Calculated properties

formula	space group	system	observed	functional	remark	result
Cu2GeS2Se	#44	(001) plane strained biaxially by -1%	-	r²SCAN	doubtful: the gap is so narrow that the bands may be crossed or inverted	calculated lowest direct bandgap 0.023 eV
ordered Cd0.6Hg0.4Se	#160	-	-	HSE	-	calculated lowest direct bandgap 0.561 eV
YScAl2N4	C2/m	-	-	HSE	-	calculated lowest direct bandgap 2.847 eV
V2W2O11	#166	-	-	TASK	-	calculated lowest direct bandgap 1.269 eV
SrHOBr	#186	-	-	GGA-PBEsol	-	calculated lowest direct bandgap 4.390 eV
CdHg4Zn3Se8	#156	keeping the CdHg4Zn3S8 lattice	-	HSE12s	-	calculated lowest direct bandgap 0.720 eV
Mg2Zn3SSe4	#160	-	-	GGA-PBEsol	-	calculated lowest direct bandgap 1.531 eV
CsAlH2	Cmcm	-	-	RS-DDH	-	calculated lowest direct bandgap 1.749 eV
RbNaMgSe2	#119	keeping the RbNaCdSe2 lattice	-	RS-DDH	-	calculated lowest direct bandgap 3.639 eV
zinc-blende InP	F-43m	+3.6% shear strain between [001] and [110]	unstrained InP (zincblende, F-43m): band gap 1.34 eV (300 K)	HSE	-	calculated lowest direct bandgap 1.231 eV; E_strained − E_unstrained 4.887 meV/atom; shear stress τ 1.692 GPa
LiNbO3	P-1	-	LiNbO3 (R3c): smallest direct gap 4.12 eV (optical absorption)	LDA	-	calculated lowest direct bandgap 3.639 eV
Rb2KTlI4	P2/m	-2.4% uniaxial strain along [100]	-	DD-r2SCANH	-	calculated lowest direct bandgap 5.574 eV
CsSrSb	#129	-	-	r²SCAN	-	calculated lowest direct bandgap 1.827 eV
anatase titanium dioxide	-	(100) plane strained biaxially by +2%	unstrained TiO2 (anatase, I41/amd): smallest direct gap 3.5 eV	LDA (VWN)	-	calculated lowest direct bandgap 2.340 eV
zirconium germanate	#65	external pressure of 6 GPa	-	HSE	-	calculated lowest direct bandgap 3.238 eV
Cs2CaCd2Se4	#12	(010) plane strained biaxially by -1%	-	DD-r2SCANH	-	calculated lowest direct bandgap 3.179 eV